First-principles data

orthorhombic perovskite silver niobium oxide [No. 57] was studied in revPBE, where its volume equals 13.0 Å³/atom. As measured, AgNbO3 (Pbcm) has a volume of 12.15 Å³/atom (292 K, diffraction). ytterbium monotelluride [No. 225] was studied in OFR2 (remark: the same as its TO mode, since it is a metal in this method), where its LO phonon at Γ equals 125 cm⁻¹. Experiment gives it a zone-centre LO phonon of 145 cm⁻¹ (IR).